crystal, symmetry, case, method, remark, result, measured
hexagonal cadmium telluride, -, at 0.5 GPa, Stillinger-Weber (force field), -, lowest optical phonon at the zone centre (negative if imaginary) 53.43 cm⁻¹, -
hexagonal Er₂Co₁₂P₇, P6̄, -, DFT-PBE, -, energy of formation -0.82 eV/atom, -
L12 PtNi₃, -, -, WC, -, spin polarisation near the Fermi level -65.74 %; largest spin moment on one atom 0.734 μB, -
Sc2YN3, P-3m1, -, DFT-PBE, -, volume 12.6 Å³/atom, -
rhombohedral CdZn₄O₅, R3m, -, DFT-PBEsol, -, density 5.970 g/cm³; mean distance to the nearest neighbour 1.982 Å; lattice constant a 3.272 Å; lattice constant c 40.86 Å; mean distance from the Cd site to its 4 nearest neighbours 2.162 Å, -
beta-silicon carbide, -, +1% biaxial strain in the (111) plane, DFT-PBE, -, lowest optical phonon at the zone centre (negative if imaginary) 756.1 cm⁻¹; mean electronic relative permittivity 7.035; long-wavelength refractive index (mean over directions) 2.652; birefringence (extraordinary less ordinary index) -0.019, "unstrained SiC (3C, F-43m): electronic permittivity 6.38 (298 K); unstrained SiC (phase not stated): size of the birefringence 0.043 (visible); unstrained SiC (zincblende, F-43m): refractive index 2.6"
SrPSe3, P21/c, -1.5% biaxial strain in the (001) plane, DFT-PBE, -, longest distance from Sr to its first shell of neighbours 3.415 Å; strain normal to the (001) plane 1.546 %, -
monoclinic ScIn₃N₄, Cm, -, DFT-r2SCAN, -, theoretical band gap 1.11 eV, -
tetragonal Sr₂NbPbO₆, P4/mmm, -, MACE-MPA-0 (machine-learned potential), without LO-TO splitting, top optical phonon 620 cm-1, -
titanium dioxide(B), C2/m, -, AM05, -, hole mass (harmonic mean over directions) 3.663 m_e, "TiO2 (anatase, I41/amd): hole mass 0.8 m_e"
Hf3TiO8, Immm, -, DFT-PBEsol, -, lattice constant a 6.276 Å; lattice constant b 6.727 Å; lattice constant c 6.730 Å; density 8.314 g/cm³; mean distance to the nearest neighbour 2.008 Å; shortest distance from Ti to its first shell of neighbours 1.970 Å, -
orthorhombic Pd₅RuGe₃, Amm2, -, DFT-r2SCAN, -, density 10.43 g/cm³; mean distance to the nearest neighbour 2.483 Å; lattice constant a 3.670 Å; lattice constant b 11.36 Å; lattice constant c 6.505 Å; mean distance from the Ru site to its 4 nearest neighbours 2.419 Å, -
cubic Gd₆PtAg₁₂Al₄, Im3̄m, -, PBE+U, -, energy of formation -0.36 eV/atom, -
orthorhombic In₃AlP₂N₂, Ima2, -, DFT-r2SCAN, -, volume 18.9 Å³/atom, -
Li2CdSiO4, C2/m, -1.2% biaxial strain in the (001) plane, DFT-PBEsol, -, "hole mass (harmonic mean over directions) 1.237 m_e; energy relative to the unstrained cell 2.369 meV/atom; mean in-plane stress, positive in tension -2.937 GPa", -
tetragonal AuReO₄, I4₁/a, on the lattice of AgReO4, PBEsol+U, doubtful, hole mass (harmonic mean over directions) 1.518 m_e, -
orthorhombic Fe₃Co₂, Fmmm, +1.5% biaxial strain in the (001) plane, DFT-PBEsol, -, longest distance from Co to its first shell of neighbours 2.450 Å; strain normal to the (001) plane -1.093 %, -
tetragonal yttrium orthoaluminate, I4/mcm, -, DFT-PBE, -, energy relative to the Pm-3m structure -82.78 meV/atom, -
tetragonal HfZrTi₂O₈, P422, -3% uniaxial strain along [110], SCAN, -, mean electron mass 3.43 m_e, -
antimony trisulfide, -, "2D slab, +1.6% biaxial strain in its plane", HSE06@PBE, -, ionization energy 6.19 eV, -
L10 PdZn, P4/mmm, -, DFT-PBE, -, volume 14.5 Å³/atom, volume 14.06 Å³/atom (diffraction)
Eu2SnBi3, P63/mmc, -, PBE+U, -, lattice constant a 6.793 Å; lattice constant c 10.35 Å, -
CrWB2, Amm2, +1.2% biaxial strain in the (100) plane, DFT-PBE, -, density of states within about 0.2 eV of the Fermi level 0.587 states/eV per atom; mean Fermi velocity 4.110 10⁵ m/s, -
trigonal Al₃P₂As, P3m1, -3.6% uniaxial strain along [0001], MACE-MPA-0+D3(BJ) (machine-learned potential), -, volume 20.6 Å³/atom, -
rhombohedral PbHgSe₂, R3m, -, PBE+D3, -, mean electron mass 0.90 m_e, -
hexagonal tungsten disulfide, P6₃/mmc, on the lattice of WSe2, rev-vdW-DF2, -, shear modulus (Hill average) 25.11 GPa; Young's modulus (Hill average) 57.23 GPa; elastic constant C11 170.0 GPa; elastic constant C12 37.02 GPa; elastic constant C13 -3.78 GPa, WS2 (P63/mmc): Young's modulus 302.4 GPa (monolayer)
TaCr5N6, P-6m2, +3% biaxial strain in the (0001) plane, DFT-PBEsol, -, theoretical band gap 0.00 eV, -
gold(I) bromide, -, 2D slab, PBE0@PBE, -, ionization energy 6.39 eV, -
tetragonal Ca₂ZrTiO₆, P4/mmm, -, DFT-PBEsol, -, mean electron mass 0.58 m_e, -
tetragonal V₂ZnAl, P4/mmm, on the lattice of Mn2ZnAl, DFT-PBEsol, -, density of states within about 0.2 eV of the Fermi level 0.646 states/eV per atom; mean Fermi velocity 3.239 10⁵ m/s, -
monoclinic Hf₂ZrTiSi₄, Pm, -, PET-OMAD-S (machine-learned potential), -, lowest optical phonon at the zone centre (negative if imaginary) 113.6 cm⁻¹, -
orthorhombic IrAl₃, Pmm2, -, DFT-PBEsol, -, lattice constant a 2.893 Å; lattice constant b 4.334 Å; lattice constant c 4.580 Å; density 7.899 g/cm³; mean distance to the nearest neighbour 2.653 Å; shortest distance from Ir to another atom 2.634 Å, -